Simulation summary

Q: What does PBE+D3(BJ) give for trigonal VHfTaS6 (space group P3m1, trigonal)?
A: The net magnetic moment is 0.12 μB/atom.

Q: What does PBEsol+U give for orthorhombic HMnO2 (space group Pmn21, orthorhombic) (remark: not the ground state)?
A: The net magnetic moment is 1.00 μB/atom.

Task: estimate the WC result for cubic TaNbMn4 (space group F-43m, cubic) (remark: doubtful).
Answer: net magnetic moment 0.24 μB/atom

Task: estimate the DFT (PBE) result for monoclinic MnFe2Ni3 (space group P2/m, monoclinic).
Answer: net magnetic moment 1.75 μB/atom

Q: What does DFT (PBE) give for tetragonal CrCoCuGa (space group P4mm, tetragonal) (under an applied pressure of 12 GPa)?
A: The net magnetic moment is 0.00 μB/atom.

Q: What does PBE+U give for orthorhombic GdWBC (space group Pnma, orthorhombic)?
A: The net magnetic moment is 0.00 μB/atom.

Task: estimate the DFT (r2SCAN) result for BaCr2Al2O7 (space group Cmcm).
Answer: net magnetic moment 0.50 μB/atom

Q: What does DFT (PBE) give for monoclinic TaVSi4 (space group P2, monoclinic)?
A: The net magnetic moment is 0.00 μB/atom.

Q: What does DFT (PBEsol) give for monoclinic MoNbTi2O8 (space group C2/m, monoclinic)?
A: The net magnetic moment is 0.15 μB/atom.

Q: What does DFT (LDA) give for tetragonal Na4Mn4PAs3 (space group P4mm, tetragonal) (+0.8% equibiaxial strain in (100))?
A: The net magnetic moment is 0.00 μB/atom.

Task: estimate the DFT (PBEsol) result for tetragonal Fe7IrMnNi5 (space group P4mm, tetragonal) (remark: doubtful).
Answer: net magnetic moment 1.20 μB/atom

Task: estimate the DFT (PBEsol) result for zinc-blende chromium monoantimonide.
Answer: net magnetic moment 1.50 μB/atom

Q: What does DFT (LDA) give for nickel (Ni)?
A: The net magnetic moment is 0.58 μB/atom.
When it is measured, the saturation moment per atom is 0.6 μB (fcc).

Q: What does DFT (PBE) give for hexagonal Li2Fe3TeO8 (space group P63mc, hexagonal) (+1.5% equibiaxial strain in (0001))?
A: The net magnetic moment is 0.97 μB/atom.

Task: estimate the DFT (PBEsol) result for hexagonal MnPtGe (space group P63/mmc, hexagonal) (FM).
Answer: net magnetic moment 1.21 μB/atom
In experiments on MnPtGe (P-62c), the saturation moment per atom is 1.1 μB (powder, 1.8 K, SQUID magnetometry).

Q: What does r²SCAN+rVV10 give for cubic Fe3Sn (space group Fm-3m, cubic)?
A: The net magnetic moment is 1.80 μB/atom.
In the lab, Fe3Sn (P63/mmc) shows a net moment of 1.7 μB/atom (at 2 K, by SQUID magnetometry, on a single crystal).

Q: What does DFT (r2SCAN) give for orthorhombic CoPtPdNi (space group Pmmm, orthorhombic)?
A: The net magnetic moment is 0.96 μB/atom.

Q: What does DFT (LDA) give for rhombohedral ZnMnS2 (space group R3m, rhombohedral) (in the unit cell of CdMnS2)?
A: The net magnetic moment is 1.25 μB/atom.

Q: What does DFT (r2SCAN) give for cubic nickel(II) chromite (NiCr2O4) (space group Fd-3m, cubic) (-2.25% [001] uniaxial strain)?
A: The net magnetic moment is 0.57 μB/atom.
In experiments on unstrained NiCr2O4 (spinel, Fd-3m), the saturation moment per atom is 0.043 μB.

Q: What does DFT (r2SCAN) give for trigonal Pt4CoAl3 (space group P3m1, trigonal) (in the unit cell of Rh4CoAl3)?
A: The net magnetic moment is 0.19 μB/atom.

Q: What does DFT (PBE) give for tetragonal CaMgV2P4 (space group P4/mmm, tetragonal)?
A: The net magnetic moment is 0.24 μB/atom.

Task: estimate the PBE+D3(BJ) result for trigonal Nb3VSe8 (space group P3m1, trigonal).
Answer: net magnetic moment 0.09 μB/atom

Q: What does DFT (PBEsol) give for FePb2TaO6 (space group Fm-3m)?
A: The net magnetic moment is 0.50 μB/atom.

Task: estimate the DFT (PBE) result for monoclinic PtNi5 (space group P2/m, monoclinic) (uniaxially strained by +2.25% along [010], zero transverse strain).
Answer: net magnetic moment 0.60 μB/atom

Q: What does revPBE give for trigonal Fe2Ni (space group P-3m1, trigonal) ((10-10) biaxial strain, ε_∥ = +1.5%, ε_⊥ = 0)?
A: The net magnetic moment is 1.94 μB/atom.

Q: What does DFT (PBE) give for VNbMo2O10 (space group P4mm)?
A: The net magnetic moment is 0.01 μB/atom.

Q: What does DFT (PBE) give for a two-dimensional structure of HfVTe4?
A: The net magnetic moment is 0.25 μB/atom.

Task: estimate the DFT (PBEsol) result for orthorhombic FeAg3 (space group Pmm2, orthorhombic).
Answer: net magnetic moment 0.74 μB/atom

Task: estimate the DFT (PBEsol) result for Fe4O5 (space group Cmcm).
Answer: net magnetic moment 1.56 μB/atom

Q: What does DFT (LDA) give for WReSe3Te (space group P3m1)?
A: The net magnetic moment is 0.00 μB/atom.

Task: estimate the hybrid DFT (HSE06) result for Mn2Ta2O7 (space group Fd-3m) (spins alternating (001) planes).
Answer: net magnetic moment 0.00 μB/atom

Q: What does rSCAN give for full-Heusler MnNi2Sb?
A: The net magnetic moment is 1.07 μB/atom.
As measured, it has a saturation moment per atom of 0.8175 μB (low-temperature magnetization).